Computed values

wurtzite InN (space group P63mc), (10-10) surface, 12.3 Å film
functional: GGA-PBE
calculated E_gap: 0.21 eV
experiment: bulk InN (P63mc): band gap = 0.67 eV

InTe (space group R3m), atomically thin sheet, 3 layers thick
functional: PBE+D3(BJ)
calculated E_gap: 0.70 eV
experiment: InTe (P63/mmc): band gap = 1.8 eV (film, 2 layers, scanning tunnelling spectroscopy)

WMoGeSi3 (space group P4mm), (110) surface, 4.6 Å film
functional: PW91
calculated E_gap: 0.00 eV

4H-SiC, (10-10)-oriented surface, 8.0 Å layer with hydrogen surface passivation
functional: PBE0@PBE
calculated E_gap: 4.43 eV
experiment: bulk SiC (4H, P63mc): band gap = 3.23 eV (300 K)

In2Ga2AlP5 (space group R3m), (11-20) surface, 4.0 Å film
functional: LDA
calculated E_gap: 1.88 eV

Pb2AlTaO6 (space group Fm-3m)
functional: revPBE
calculated E_gap: 2.80 eV

BeNi3Al2 (space group Cmmm), (010) surface, 6.0 Å film
functional: GGA-PBE
calculated E_gap: 0.00 eV

MgZn3Te4 (space group P-43m)
functional: GLLB-SC
calculated E_gap: 2.07 eV
experiment: MgZn3Te4 (alloy, F-43m): band gap = 2.4 eV (UV-vis-NIR transmittance)

SnGeSeTe (space group Pm), atomically thin sheet, 1L
functional: PBE0@PBE
calculated E_gap: 1.56 eV

aragonite-type PbCO3
functional: HSE06@PBE
calculated E_gap: 4.54 eV
experiment: band gap = 4.4 eV

TlSe-type TlInS2 (space group I4/mcm)
functional: r²SCAN+rVV10
calculated E_gap: 1.14 eV
experiment: TlInS2 (monoclinic layered, C2/c): band gap = 2.23 eV (300 K, optical measurements)

alpha-HGaO2 (space group Pnma), (010) surface, 4.5 Å film
functional: HSE06@PBE
calculated E_gap: 4.59 eV
experiment: HGaO2 (α, orthorhombic, Pnma): optical gap = 5.27 eV (direct allowed, sol-gel film on quartz annealed at 300 C, UV-VIS absorption)